| Crystal | Space group | Theory | Mean atomic volume [Å³/atom] | experiment |
|---|---|---|---|---|
| MgAl2 | Fd-3m | r2SCAN meta-GGA | 18.4 | - |
| TiPN₃ | P2₁ | r2SCAN meta-GGA | 13.3 | - |
| K₂NaBP₂ | Ibam | vdW-DF3-opt2 | 22.6 | K2NaBP2 (C2/m): volume = 27.16 Å³/atom (diffraction) |
| LaTaO4 | C2/c | r2SCAN meta-GGA | 13.8 | LaTaO4 (Cmc21): volume = 13.61 Å³/atom (diffraction) |
| Li₃ScSb₂ | P-3m1 | r2SCAN meta-GGA | 19.8 | - |
| Pb₂GaTaO₆ | R3 | r2SCAN meta-GGA | 12.6 | - |
| ScRh₂In | P4/mmm | r2SCAN meta-GGA | 16.3 | - |
| KSrCl3 | P3m1 | HSE06 hybrid DFT | 31.3 | - |
| Pb₃Te₂Br₂ | C2/m | r²SCAN+rVV10 | 36.1 | - |
| KNb₃S₆ | P6₃22 | r2SCAN meta-GGA | 24.2 | - |
| Ni4FeO5 | I4/m | r²SCAN+U | 9.4 | - |
| SrHgSiS₄ | Ama2 | r²SCAN+rVV10 | 23.8 | - |